Computed values

crystal & space group & functional & result \\
\hline
ordered Ga$_{0.75}$Al$_{0.25}$P & I$\bar{4}$2m & r²SCAN+rVV10 & net moment 0.00 μB per atom \\
GaFe$_{3}$B & C2/m & DFT-r2SCAN & theoretical band gap 0.00 eV \\
W3B & Cmcm & DFT-r2SCAN & volume 13.2 Å³ per atom \\
V$_{12}$Ag$_{11}$LiF$_{72}$ & C2/m & DFT-r2SCAN & energy of formation -2.59 eV per atom \\
Pt$_{3}$Y$_{4}$ & I$\bar{4}$3d & DFT-PBEsol & net moment 0.00 μB per atom \\
Na2Sr6Ni & Fm-3m & r²SCAN+rVV10 & net moment 0.00 μB per atom \\
Zn$_{7}$PdO$_{16}$ & R$\bar{3}$ & DFT-r2SCAN & net moment 0.00 μB per atom \\
NdCu4Si2 & #136 & DFT-r2SCAN & root-mean-square Fermi velocity 5.25 10⁵ m/s; plasma frequency along a 3.44 eV; plasma frequency along b 3.44 eV; plasma frequency along c 4.90 eV \\
SrLi$_{2}$Se$_{2}$ & P$\bar{3}$m1 & DFT-r2SCAN & binding energy of a hydrogen-like donor 249.1 meV; orbital radius of a hydrogen-like donor 3.3 Å; static permittivity that screens a point charge 8.9 \\
Al$_{3}$VZr$_{2}$ (01$\bar{1}$2) & R$\bar{3}$m & DFT-r2SCAN & surface energy 2.08 J/m² \\
MgAg$_{2}$SiTe$_{4}$ & I$\bar{4}$ & r²SCAN+rVV10 & shear modulus 14 GPa; Young's modulus 37 GPa \\
Zn$_{2}$Cu$_{3}$Ca$_{2}$ & Cmcm & r²SCAN+rVV10 & shear modulus 25 GPa; Young's modulus 66 GPa \\
ZnNd (110) & Pm$\bar{3}$m & RPBE & adsorption energy of N by RPBE -1.07 eV \\
Al$_{2}$MgCa$_{4}$Si$_{3}$O$_{14}$ & P1 & an estimate of Ce³⁺'s light (r²SCAN+U ΔSCF and a learned potential's force constants) & estimated Stokes shift of Ce³⁺ 0.29 eV; estimated width of each of Ce³⁺'s two emission bands at 300 K 226 meV \\
Zr3SbN & Cmcm & DFT-r2SCAN & net moment 0.00 μB per atom \\
NaBa16Cu15O24 & Cm & r²SCANh & energy of formation -1.86 eV per atom \\